Experiment gives C4H6I2N2Zn (Cmcm) at ambient pressure a volume of 17.37 Å³/atom (220 K, diffraction). r2SCAN+D3(BJ) gives C4H6I2N2Zn (Cmcm) (at 4 GPa) a V/N of 13.5 Å³/atom.

HSE06+D3 gives C<sub>4</sub>H<sub>12</sub>Br<sub>4</sub>FeAs (No. 216) (at 2 GPa) a V/N of 13.4 Å³/atom.